Computed values

We ran GGA-PBE on β-MoSi2 (P6222) and found that its average volume per atom is 13.6 Å^3/atom. In experiments on MoSi2 (I4/mmm), the volume is 13.42 Å³/atom (diffraction). When orthorhombic SrCu₂O₃ (Cmmm, #65) is calculated with r²SCAN, the average volume per atom is 13.2 Å^3/atom. When triclinic Li₂CuW₂O₈ (P1̄, #2) is calculated with r²SCAN, the magnetic moment per atom is 0.08 Bohr magnetons per atom. When ilmenite-type ZnSnO₃ (R3̄, #148) is calculated with MACE-MPA-0 (machine-learned potential), the elastic modulus C44 is 22.67 GPa. We ran r²SCAN on monoclinic HfTa₄C₅(100) surface (C2/m, #12) (4.6 Å thick) and found that its WF is 4.52 eV. We ran HSE on Sb substituting for Se (site 1 of 2) in Ga4TeSe2S (P3m1) (1 in 8) (remark: doubtful) and found that its calculated largest energy gap near the Fermi level is 1.161 eV, its total spin magnetic moment of the cell is 0.000 μ_B and its largest atomic spin magnetic moment is 0.122 μ_B. We ran GGA-PBEsol on tetragonal YSc₄N₅ (I4/m, #87) and found that its average volume per atom is 11.8 Å^3/atom. When Hf4ZrC4N (Imm2) is calculated with r²SCAN, the average volume per atom is 12.4 Å^3/atom. We ran PBE+D3(BJ) on a sheet of NbS2 (P63/mmc) (2 layers) and found that its cleaving energy is 0.61 J m⁻². We ran r2SCAN+rVV10 on monoclinic Pb₇S₆Se(100) surface (C2/m, #12) (8.6 Å thick) and found that its ionization energy is 4.80 eV. We ran GGA-PBE on hexagonal FeCo₇ (P6̄m2, #187) (remark: doubtful: it includes the strain energy of another functional's geometry) and found that its formation energy is 0.03 eV atom⁻¹. We ran PET-OMAD-S (machine-learned potential) on trigonal GeSi₄C (P3m1, #156) and found that its formation energy is 0.31 eV atom⁻¹. When orthorhombic TiO₂(001) surface (Pnma, #62) (4.5 Å thick) is calculated with GGA-PBE, the electron affinity is 4.23 eV. In the lab, TiO2 (rutile, P42/mnm) shows an electron affinity of 4 eV (single crystal, vacuum-reduced n-type, derived using Au work function 4.9 eV, Au Schottky barrier height). We ran GGA-PBEsol on orthorhombic Li₄C₂PN₃(110) surface (Amm2, #38) (8.0 Å thick) and found that its electron affinity is 1.89 eV. We ran vdW-DF-cx on monoclinic FeCo₂Ni₅ (Pm, #6) and found that its DOS near E_F (about ±0.4 eV) is 1.155 states/eV per atom, its spin polarization P close to the Fermi level is -56.24 % and its largest atomic spin magnetic moment is 2.609 μ_B. When monoclinic Sc₄AlInN₆ (C2/m, #12) is calculated with LDA (VWN), the calculated largest energy gap near the Fermi level is 0.834 eV and the calculated ε(lowest unoccupied) − ε(highest occupied) is 0.834 eV. When orthorhombic AlGaB₂N₄ (Amm2, #38) is calculated with GGA-PBEsol, the hole effective mass (harmonic mean over directions) is 0.618 m_e, the modulus of rigidity (Hill average) is 179.3 GPa, the Young's modulus E in the Hill approximation is 439.4 GPa, the highest Gamma-point phonon wavenumber of the calculated cell is 939.8 1/cm, the enthalpy of mixing ΔH_mix from the Amm2 end members AlB₃N₄ and AlGa₃N₄ is 125.4 meV per atom and the ν_VRH is 0.225. We ran r²SCAN on neutral C at an interstitial site (Cᵢ) in tetragonal RuO₂ (P4₂/mnm, #136) (Ru-rich case, periodic cell with 24 atoms) (remark: doubtful) and found that its E_form is 2.99 eV. We ran revTPSS on an O substitutional on C (O_C) (next to 2 Hf and 4 Zr) in tetragonal ordered Hf₀.₅Zr₀.₅C (P4/mmm, #123) (25% O substitution) and found that its DOS near E_F (about ±0.4 eV) is 0.223 states/eV per atom. We ran r²SCAN on the (10-11) surface of Sn4As3 (R-3m) (7.2 Å film) and found that its DOS near E_F (about ±0.2 eV) is 0.267 states/eV per atom. We ran GGA-PBEsol on monoclinic ordered Sn₀.₂₅Ge₀.₆₂₅Si₀.₁₂₅ (Pm, #6) and found that its unit-cell parameter a is 7.184 Å, its b is 4.131 Å, its c lattice constant is 13.58 Å, its volumetric mass density is 5.180 g/cm^3, its mean nearest-neighbour distance is 2.492 Å and its β (conventional cell) is 90.09 °. We ran GGA-PBE on hexagonal Mg₃Sn (P6₃/mmc, #194) and found that its DOS near E_F (about ±0.2 eV) is 0.456 states/eV per atom. We ran r²SCAN on Sr2MgWO6 (I4/m) and found that its calculated direct gap E_g,dir is 3.419 eV. When it is measured, the optical gap is 3.6 eV (at room temperature, from the onset of optical absorption). We ran PET-OMat-S (machine-learned potential) on the (10-11) surface of TiCo6Ge6 (P6/mmm) (7.6 Å film) and found that its E_surf is 1.45 J m⁻². When monoclinic ordered GeS₀.₄Te₀.₆(010) surface (Cm, #8) (8.0 Å thick) is calculated with GGA-PBEsol, the calculated bandgap is 0.70 eV. We ran r²SCAN on the (11-20) surface of Au3AgIn (P3m1) (4.6 Å film) (remark: doubtful) and found that its DOS near E_F (about ±0.2 eV) is 0.261 states/eV per atom. We ran r²SCAN on zinc-blende Si₀.₅Sn₀.₅ and found that its unit-cell parameter a is 6.015 Å, its volumetric mass density is 4.481 g/cm^3, its mean nearest-neighbour distance is 2.604 Å and its average distance from Sn to its 4 nearest neighbors is 2.604 Å. When cubic ZnHgIn₄S₈ (F4̄3m, #216) is calculated with PBE+D3(BJ), the formation energy is -0.79 eV atom⁻¹. When hexagonal VWN₂(112̄0) surface (P6̄m2, #187) (7.1 Å thick) is calculated with GGA-PBE, the E_surf is 2.52 J m⁻². When rhombohedral ZnSiN₂(112̄0) surface (R3m, #160) (6.1 Å thick) is calculated with GGA-PBEsol, the mean nearest-neighbour distance is 1.750 Å, the film thickness t from the outermost nuclear positions is 5.271 Å and the closest atom–atom distance is 1.642 Å. When tetragonal K₅Sr₂As₃ (I4/mmm, #139) is calculated with GGA-PBEsol (remark: doubtful: the gap is so narrow that the bands may be inverted), the hole effective mass (harmonic mean over directions) is 0.446 m_e. We ran GGA-PBE on alpha-MoGe₂(010) surface (6.9 Å thick) and found that its mean nearest-neighbour distance is 2.575 Å, its film thickness t from the outermost nuclear positions is 5.390 Å and its closest atom–atom distance is 2.536 Å.